trigonal CdHg₇S₆Se₂ (space group P3m1); DFT-PBEsol; volume per atom: 26 Å^3/atom
monoclinic Ca₂MnSbO₆ (space group C2/m), +3.6% shear, axes [001] and [010]; DFT-PBEsol (remark: not the ground state; doubtful: the gap is so narrow that the bands may be inverted); harmonic average of the effective mass of holes over crystal directions: 1.622 mₑ
Cu5FCl4 (space group I4/mmm); SevenNet-l3i5+D3(BJ) (machine-learned potential); formation energy per atom: -0.3 eV per atom
HfSe3 (space group Cmcm); HSE06+D3; largest Hf–ligand distance in the first coordination shell: 2.853 Å
TiCo2Al2 (space group R3m); PET-OMat-S (machine-learned potential); formation energy per atom: -0.2 eV per atom
tetragonal NbAlMo₆ (space group P4/mmm), under biaxial strain of +4.5% in the (001) plane; DFT-PBEsol; electronic density of states near the Fermi level (within about 0.2 eV): 1.064 states/eV per atom; E_strain: 64.42 meV/atom; average in-plane normal stress (+ tensile, − compressive): 13.67 GPa
monoclinic Sn₄Si₉C (space group Cm), +1.6% uniaxial deformation along [001]; BEEF-vdW; volume per atom: 22 Å^3/atom
tetragonal Mn₃P (space group I-4); DFT-HSE06; electronic density of states near the Fermi level (within about 0.4 eV): 0.342 states/eV per atom; spin polarisation near the Fermi level: -7.20 %; largest local magnetic moment (spin contribution): 3.281 μB
tetragonal FePd₂Ni₅ (space group I4/mmm), at 1.5 GPa; BEEF-vdW; electronic density of states near the Fermi level (within about 0.2 eV): 0.941 states/eV per atom; spin polarisation near the Fermi level: -62.07 %; largest local magnetic moment (spin contribution): 2.917 μB
Co7Rh (space group I4/mmm); DFT-r2SCAN; electronic density of states near the Fermi level (within about 0.2 eV): 0.909 states/eV per atom; spin polarisation near the Fermi level: -69.97 %; largest local magnetic moment (spin contribution): 2.014 μB
tetragonal Sr₂CaRuO₆ (space group I4/m), (001)-plane biaxial strain: -2.4%, cell clamped out of plane; DFT (LDA); computed band-gap energy: 0.0 eV
tetragonal Ta₈AlP₃ (space group P422); DFT-PBEsol; volume per atom: 16 Å^3/atom
rhombohedral Mg₃SnSe₂Te₂ (space group R3m), under biaxial strain of +2.4% in the (11-20) plane; DFT-r2SCAN; harmonic average of the effective mass of holes over crystal directions: 0.518 mₑ; E_strain: 8.243 meV/atom; average in-plane normal stress (+ tensile, − compressive): 1.911 GPa
U3O8 (space group P-62m); DFT-PBEsol; largest local magnetic moment (spin contribution): 0.565 μB; total energy with respect to the Cmmm structure: -3.01 meV/atom
orthorhombic RbNaMnF₅ (space group Pmmm); DFT-PBEsol; volume per atom: 17 Å^3/atom
ScHfNi4Si2 (space group Amm2); DFT-HSE06; computed band-gap energy: 0.0 eV
cubic V₆AgAu (space group Pm-3); SG4; volume per atom: 14 Å^3/atom
orthorhombic NaLi₂Ba₃SbBi₂ (space group Imm2); SevenNet-l3i5 (machine-learned potential); G_Hill: 11.12 GPa; VRH-averaged elastic modulus E: 29.32 GPa; maximum zone-centre vibrational frequency of the computational cell: 246.6 cm^-1; energy relative to the Amm2 ordering: -0.654 meV/atom; Poisson's ratio from the Hill-averaged bulk and shear moduli: 0.319; polycrystalline longitudinal sound velocity: 2.829 km s⁻¹
Co3RuAl4 (space group Im-3m); PBEsol+DMFT; largest long-lived d-shell local moment in the paramagnetic state: 0.077 μB; largest instantaneous d-electron local moment: 1.326 μB; quasiparticle mass renormalisation: 1.326
tetragonal Cs₂Ca₂PAs (space group P4mm); PBEsol+D3(BJ); computed band-gap energy: 1.5 eV
trigonal TiMo₂S₈ (space group P-3m1); GFN1-xTB (tight binding); computed band-gap energy: 0.6 eV
TlGaAl3O8 (space group Cm); DFT-PBEsol; volume per atom: 11 Å^3/atom
orthorhombic Al₄CO₄ (space group Cmc2₁), ε = +1% along [100], all other strain components zero; DFT-PBEsol; strong optical absorption onset E_onset at 10 μm⁻¹: 4.984 eV; R at 589 nm: 10.01 %; index of refraction n for 589 nm light: 1.926; optical extinction coefficient at a wavelength of 589 nm: 0.000; index of refraction n for 193 nm light: 2.335; optical extinction coefficient at a wavelength of 193 nm: 0.806; vs experimental value: unstrained Al4CO4 (orthorhombic): refractive index 1.985 (at 589 nm, least principal value)
triclinic C₈H₂₆Al₂N₄ (space group P-1), at 4.5 GPa; revM06; computed direct band gap: 7.182 eV
monoclinic ReW₂S₆ (space group Cm); r2SCAN+D3(BJ); mass per unit volume: 7.687 g cm⁻³; mean distance to the closest neighbouring atom: 2.392 Å; unit-cell parameter a: 12.38 Å; unit-cell edge length b: 3.211 Å; unit cell dimension c: 9.530 Å; β (conventional cell): 121.7 deg
monoclinic NiCrF₅ (space group C2/c); DFT-r2SCAN; magnetization M: 0.7 Bohr magnetons per atom
monoclinic Mg₂ZnHgSe₄ (space group Cm); DFT-HSE06; computed direct band gap: 1.979 eV
Ba3Tb2O5Cl2 (space group I4/mmm), -1.2% biaxial strain in the (110) plane; SevenNet-l3i5 (machine-learned potential); volume per atom: 21 Å^3/atom
stannite Cu₂CdSiTe₄, under biaxial strain of -1.5% in the (100) plane; DFT-r2SCAN; volume per atom: 28 Å^3/atom
tetragonal Zr₄RhGa (space group P4/mcc); DFT-r2SCAN; formation energy per atom: -0.5 eV per atom
orthorhombic Sr₂Mn₄GaSi₃ (space group Amm2); HSEsol; magnetization M: 1.4 Bohr magnetons per atom
chalcopyrite AgAlSe₂, ε = +1.6% along [110], all other strain components zero; DFT-HSE06; computed band-gap energy: 2.3 eV; vs experimental value: unstrained AgAlSe2 (I-42d): band gap 2.55 eV